Computed values

Q: What does r²SCAN give for Nowotny–Juza lithium zinc arsenide?
A: The mean atomic volume is 17.2 Å³/atom.

Q: What does r²SCAN give for Co3MoGe4 (No. 146)?
A: The mean atomic volume is 13.3 Å³/atom.

Q: What does SevenNet-l3i5 (machine-learned potential) give for lithium hydroxide (LiOH) (No. 40)?
A: The mean atomic volume is 8.1 Å³/atom.
In experiments on LiOH (P4/nmm), the volume is 9.08 Å³/atom (diffraction).

Task: estimate the GGA-PBEsol result for Mo5Ta3 (No. 107).
Answer: mean atomic volume 16.1 Å³/atom

Task: estimate the r²SCAN result for HfTi2Ru4Al (Pmmm).
Answer: mean atomic volume 14.8 Å³/atom

Task: estimate the LAK result for Ba6ScPbO2 (Fm-3m).
Answer: mean atomic volume 35.7 Å³/atom

Task: estimate the HSE result for MgScGaSe4 (P222).
Answer: mean atomic volume 27.6 Å³/atom

Task: estimate the PET-OMat-S+D3(BJ) (machine-learned potential) result for Sb2Se3 (C2/m).
Answer: mean atomic volume 26.5 Å³/atom
When Sb2Se3 (Pnma) is measured, the volume is 27.09 Å³/atom (diffraction).

Task: estimate the MACE-MPA-0 (machine-learned potential) result for Cu2PtCo (No. 99).
Answer: mean atomic volume 12.8 Å³/atom

Q: What does GGA-PBEsol give for Ag5CuNi8 (No. 38)?
A: The mean atomic volume is 12.7 Å³/atom.

Q: What does EAM (force field) give for AlCu4Pt3 (No. 160)?
A: The mean atomic volume is 13.7 Å³/atom.

Task: estimate the r²SCAN+D3(BJ) result for Ta6TeS3 (Amm2).
Answer: mean atomic volume 18.8 Å³/atom

Task: estimate the r²SCAN result for Ag3Au2La4 (No. 164).
Answer: mean atomic volume 25.8 Å³/atom

Q: What does HSE give for cubic double perovskite InKCs2Cl6?
A: The mean atomic volume is 33.9 Å³/atom.

Task: estimate the GGA-PBEsol result for Ni3Ta2 (No. 129).
Answer: mean atomic volume 13.3 Å³/atom

Q: What does Stillinger-Weber (force field) give for Zn2HgTe3 (No. 9)?
A: The mean atomic volume is 30.0 Å³/atom.